DFT results

| crystal | space group | case | method | remark | result | measured |
|---|---|---|---|---|---|---|
| MgTi5Ni6 | C2/m | point defect Sc_{Ti} (site 2 of 3), site fraction 1/10 | r²SCAN | - | lattice constant a 7.380 Å; unit-cell parameter b 12.79 Å; lattice constant c 4.247 Å; mean distance between the dopant and its 8 nearest neighbours 2.691 Å; ΔV/V (per-atom volumes) 1.268 % | - |
| RuNi2Pt2Pd | I-4m2 | - | optB88-vdW | - | electronic density of states near the Fermi level (within about 0.4 eV) 1.478 states/eV per atom; DOS spin polarization near EF -4.23 %; maximum local spin moment 0.222 Bohr magnetons | - |
| La2Ir3RhSi4 | C222 | point defect As_{Si} (next to 4 Ir and 1 Si), site fraction 1/12 | r2SCAN+D3(BJ) | - | electronic density of states near the Fermi level (within about 0.4 eV) 0.380 states/eV per atom | - |
| IrNi2CuAl4 | Pmm2 | - | r2SCAN+rVV10 | - | electronic density of states near the Fermi level (within about 0.4 eV) 0.318 states/eV per atom | - |
| wurtz-kesterite Li2CoSnS4 | - | point defect Zn_{Li} (site 2 of 2), site fraction 1/8 | HSE | doubtful | calculated largest energy gap near the Fermi level 1.037 eV | undoped Li2CoSnS4 (monoclinic, Pc): band gap 2.42 eV |
| Mg3Cd2Zn2O7 | Cm | - | mTASK | - | calculated largest energy gap near the Fermi level 2.215 eV; calculated gap between the highest occupied and lowest unoccupied levels 2.215 eV | - |
| Cs2CaCl2IBr | Cmcm | - | PET-OMAD-S (machine-learned potential) | - | bulk modulus 16 GPa | - |
| (10-10) Sc3MnAl3Si2 surface | P-62m | 5.7 Å slab | r²SCAN | not the ground state | net magnetization 0.4 Bohr magnetons per atom | - |
| LaScGeO5 | C2/c | point defect S_{O} (site 1 of 3), x_S = 10% | HSE | - | calculated largest energy gap near the Fermi level 3.420 eV; calculated gap between the highest occupied and lowest unoccupied levels 3.420 eV | - |
| Pt5GaAs | P4/mmm | point defect H_{i}^×, vs. pure elements, 28 atoms/cell | GGA-PBEsol | - | E_form 1.8 eV | - |
| (010) PbCd2ZnSe4 surface | Cm | 6.4 Å slab | HSE | - | calculated direct gap Eg,dir 2.353 eV | - |
| (110) CuPtSb surface | F-43m | 6.4 Å slab | HSEsol | doubtful | vacuum work function 4.9 eV | - |
| CsNa2TaS4 | I-42m | Pb substituting for Na, 1 in 8 | HSE | - | calculated largest energy gap near the Fermi level 2.088 eV; calculated gap between the highest occupied and lowest unoccupied levels 1.090 eV; net spin magnetisation per cell 1 Bohr magnetons; maximum local spin moment 0.312 Bohr magnetons | - |
| MgScPd4Ga2 | R-3m | - | GGA-PBEsol | - | elastic stiffness constant C33 227.4 GPa; elastic stiffness constant C44 30.50 GPa; Hill-averaged Poisson ratio 0.384; isotropic aggregate VP 4.655 km s⁻¹; vt (polycrystal) 2.023 km s⁻¹; Debye temperature from elastic wave velocities 274.9 K | - |
| (11-20) FrZnBi surface | P-6m2 | 9.4 Å slab | HSE | - | E_vac − E_VBM 3.6 eV | - |
| tetragonal GeO2 | - | point defect Ru_{Ge}, site fraction 1/16 | HSE | - | calculated largest energy gap near the Fermi level 2.769 eV; calculated gap between the highest occupied and lowest unoccupied levels 2.769 eV; net spin magnetisation per cell 2 Bohr magnetons; maximum local spin moment 1.301 Bohr magnetons | undoped GeO2 (rutile, P42/mnm): band gap 4.68 eV (10 K, optical absorption) |